Simulation summary

| Compound | Space group | Method | Volume per atom [Å³/atom] | measured |
|---|---|---|---|---|
| Ca2ZnN2 | I4/mmm | DFT (r2SCAN) | 16 | volume 16.26 Å³/atom (diffraction) |